Calculated properties

| compound | symmetry | case | theory | remark | result | experiment |
|---|---|---|---|---|---|---|
| Ta4NbC5 | R-3m, no. 166 | B-on-C substitution (B_{C}) (site 2 of 3), dopant: B, 20% | DFT-r2SCAN | - | unit-cell parameter a 3.177 Å; c-axis lattice parameter 38.97 Å; ⟨dNN⟩ (dopant site, 6-fold coordination) 2.270 Å; volume change per atom 1.639 % | - |
| Sc2Zn2InGaO8 | Cm, no. 8 | neutral Sc vacancy (V_{Sc}) (site 2 of 2), periodic cell with 28 atoms | DFT-PBEsol | - | computed widest band gap in the vicinity of the Fermi level 1.736 eV; computed gap between the highest occupied and lowest unoccupied levels 0.000 eV | - |
| GeSb2Se2Te2 | R3m | - | DFT (LDA) | doubtful: it includes the strain energy of another functional's geometry | ΔEf -0.17 eV/atom | - |
| BaPbSn2O6 | Amm2, no. 38 | F-on-O substitution (F_{O}) (6-fold site), dopant: F, 16.7% | DFT-r2SCAN | - | computed widest band gap in the vicinity of the Fermi level 0.411 eV; computed gap between the highest occupied and lowest unoccupied levels 0.000 eV | - |
| TiIn3O6 | R3, no. 146 | - | RPBE+U | - | average DOS within approximately ±0.4 eV of the Fermi level 0.245 states/eV per atom; spin polarisation in the vicinity of the Fermi level 52.53 %; largest local magnetic moment (spin contribution) 0.370 Bohr magnetons | - |
| In3Al2PAs4 | R3m, no. 160 | - | SevenNet-0 (machine-learned potential) | - | lowest optical phonon frequency at Γ (imaginary shown as negative) 26.51 1/cm | - |
| Ge3SiO8 | P2, no. 3 | neutral F at an interstitial site (F_{i}), periodic cell with 24 atoms | RPBE | - | computed widest band gap in the vicinity of the Fermi level 0.913 eV; computed gap between the highest occupied and lowest unoccupied levels 0.913 eV | - |
| WMoSe4 | Pmmn, no. 59 | - | optB88-vdW | - | mh* (harmonic average over directions) 0.895 m_0 | - |
| NiAl2 | I4/mmm, no. 139 | Zn-on-Al substitution (Zn_{Al}), 1/18 substitution | DFT-PBEsol | - | ΔE_sub -0.12 eV | - |
| Hf2TiVO8 | Cm | N substituting for O (next to 1 Hf, 1 Ti and 1 V), 12.5% N | DFT-PBEsol | doubtful | largest local magnetic moment (spin contribution) 0.000 Bohr magnetons | - |
| NbWC | P3m1, no. 156 | - | MACE-MPA-0 (machine-learned potential) | - | incompressibility 244 GPa | - |
| MgZnO2 | P3m1, no. 156 | neutral Mg vacancy (V_{Mg}) (site 1 of 3), 36-atom host supercell, chemical potentials taken from the elemental phases | MACE-MPA-0 (machine-learned potential) | - | formation energy E_f 6.88 eV | - |
| AlBN2 | Pmc2_1, no. 26 | Si-on-B substitution (Si_{B}), 1/16 substitution | DFT-r2SCAN | - | unit-cell parameter a 2.844 Å; b lattice parameter 5.016 Å; c-axis lattice parameter 4.571 Å; ⟨dNN⟩ (dopant site, 4-fold coordination) 1.798 Å; volume change per atom 1.356 % | - |
| TaNbC2 | R-3m, no. 166 | neutral O at an interstitial site (O_{i}), 32-atom host supercell, chemical potentials taken from the elemental phases | MACE-MPA-0 (machine-learned potential) | - | formation energy E_f 2.23 eV | - |
| Ge7Si | P3m1, no. 156 | Mn-on-Si substitution (Mn_{Si}), 1/4 substitution | DFT-PBE | doubtful: the moment doesn't fit the electron count, so bands are partly filled on this k-mesh | total magnetic moment per cell 3.238 Bohr magnetons; largest local magnetic moment (spin contribution) 3.694 Bohr magnetons | - |
| Y2TaNbO8 | C222, no. 21 | - | MACE-MPA-0+D3(BJ) (machine-learned potential) | - | largest normal-mode wavenumber at the simulation cell's Brillouin-zone center 800.7 1/cm | - |
| 1T-HfSe2 | P-3m1, no. 164 | 2D form, 3L | HSE06@PBE | - | computed bandgap 1.15 eV | bulk HfSe2 (CdI2-type layered hexagonal, P-3m1): band gap = 1.22 eV (single crystal, 300 K, optical absorption) |
| CaFe2P2 | - | slab cut parallel to the (101) plane, ≈7 Å thick, P → As substitution at the outermost P sites | DFT-r2SCAN | - | average DOS within approximately ±0.2 eV of the Fermi level 0.623 states/eV per atom; spin polarisation in the vicinity of the Fermi level 16.85 %; largest local magnetic moment (spin contribution) 2.481 Bohr magnetons | - |
| TiSnS2Se2 | Cm, no. 8 | 2D form, 3L | DFT (LDA) | - | computed bandgap 0.00 eV | - |
| NaLiTaNbO6 | R3 | - | DFT-PBEsol | - | mean atomic volume 11.3 Å^3/atom | - |
| InN(11-20) surface | - | film 7.1 angstroms in thickness | DFT-r2SCAN | - | E_vac − E_CBM 4.77 eV | InN (P63mc): electron affinity = 5.8 eV |
| L12 TaAl3 | - | Fe-on-Al substitution (Fe_{Al}), 1/24 substitution | DFT-PBE | - | unit-cell parameter a 3.982 Å; ⟨dNN⟩ (dopant site, 12-fold coordination) 2.757 Å; volume change per atom -1.286 % | - |
| AlSc4N5 | I4/m | (100) surface, 3.5 Å film | DFT-PBEsol | - | surface formation energy 1.79 J m-2 | - |
| Al2S3 | R-3c | neutral S-on-Al antisite, 30-atom cell | r2SCAN0 | doubtful | computed widest band gap in the vicinity of the Fermi level 2.014 eV | undoped Al2S3 (wurtzite): band gap = 4.1 eV (298 K) |
| SrNbO3 | R-3m, no. 166 | - | DFT-PBEsol | - | mean atomic volume 13.0 Å^3/atom | SrNbO3 (Pnma): volume = 13.07 Å³/atom (diffraction) |
| ZrO2 | P42/nmc | (100) surface, 3.6 Å film | DFT-HSE06 | - | E_vac − E_CBM 1.99 eV | ZrO2 (phase not stated): electron affinity = 2.5 eV |
| Fe2P-type Pd2Ge | - | - | DFT-PBE | - | computed bandgap 0.00 eV | - |
| HfTiO4 | I-4m2, no. 119 | - | optB88-vdW | doubtful: the cell and its end members may not have kept one structure | enthalpy of mixing ΔH_mix from the I41/amd end members TiO2 and HfO2 26.46 meV atom⁻¹ | - |
| Al4InP3Sb2 | Cm, no. 8 | - | DFT-PBEsol | doubtful | mh* (harmonic average over directions) 0.326 m_0 | - |
| AlNO4(001) surface | P2_1, no. 4 | film 7.9 angstroms in thickness | DFT-PBEsol | - | ionisation energy 8.19 eV | - |
| Sn3ZnO4 | Amm2, no. 38 | - | HSE06@PBE | - | computed lowest direct bandgap 2.663 eV | - |
| chalcopyrite ZnSiP2 | - | neutral Zn vacancy (V_{Zn}), 32-atom host supercell, chemical potentials taken from the elemental phases | BLYP+D3(BJ) | doubtful | formation energy E_f 3.24 eV | - |